Calculated properties

CdS (F-43m), on the lattice of CdSe by GGA-PBE -> shear modulus (Hill average) 18.03 GPa, Young's modulus (Hill average) 44.36 GPa, elastic constant C11 43.58 GPa, elastic constant C12 19.32 GPa, elastic constant C44 23.52 GPa; vs lab value: unstrained CdS (P63mc): shear modulus 15 GPa; unstrained CdS (hexagonal, P63mc): Young's modulus 42 GPa (293 K, polycrystal average from single-crystal data)
GaN, at 8 GPa by GFN1-xTB (tight binding) -> volume 12.1 Å³ per atom; vs lab value: GaN (P63mc) at ambient pressure: volume 11.52 Å³/atom (diffraction)